Calculated properties

Compound; Symmetry; Case; Theory; Remark; Result
KP; P212121; -; r2SCAN; no self-trapped carrier was found; self-trapping energy EST of a hole 0.00 eV
Zn8AlSi7Sb16(114) surface; I-4; -; r2SCAN; -; surface energy 0.64 J/m^2
K2MnP2(010) surface; Ibam; -; RPBE; -; adsorption energy of intact N2 (RPBE) -0.06 eV
Sr16V12O39; P1; element: V; PBEsol+U+V (U and V by linear response); -; largest magnetic moment on any atom calculated with PBEsol+U+V 1.45 μ_B
Rb2Zn3GeAs4; C222; -; r2SCAN; -; volume per atom 24.9 A^3/atom
KSi2N3; Cmc21; -; an optimally tuned hybrid (PBE-based); -; "theoretical lowest direct band gap minus fundamental band gap from the optimally tuned hybrid 0.43 eV; tuned fraction of short-range exact exchange 27.5 %; Wannier function spread (tuning orbital) 1.53 Å²"
AgIrS2; P21/m; face: (0 0 1); a search for surface states (r2SCAN+rVV10); -; theoretical total extent of surface states into the band gap 1.04 eV
Pd2Pt3(105) surface; I4/mmm; -; r2SCAN; -; workfunction 5.49 eV
Nb54S; P4/mmm; spin-paired calculation; r2SCAN; -; "density ρ 8.44 g/cc; energy of cohesion 6.39 eV/atom; DOS at the Fermi level 1.261 per eV per atom"
Zr3Se(211) surface; P42/n; -; r2SCAN; -; surface energy 1.46 J/m^2
ordered Mg0.6Hg0.4Se; C2; -; r2SCAN+rVV10; -; net spin moment 0.00 Bohr magnetons per atom
MnCr2O8; P-3; -; r2SCAN+rVV10; -; K0 31 GPa
Zr3TiO8; I-42m; Al on Zr's site; the study of a defect (r2SCAN, along one configuration coordinate); -; "full width at half maximum of the defect emission at 300 K 0.67 eV; HR factor of the defect 24.6"
MnPt5; Cmmm; -; r2SCAN; -; average vacancy-set energy 1.14 eV
Ag2BeSnSe4; I-42m; -; r2SCAN+rVV10; -; theoretical band gap 0.16 eV
Sr2Y2Hf2O9; P-3c1; site: Sr; an estimate of Ce³⁺'s light (PBEsol ΔSCF and a learned potential's force constants, scaled to measurement); -; estimated Ce³⁺ 5d–4f photoluminescence (PL) energy 1.96 eV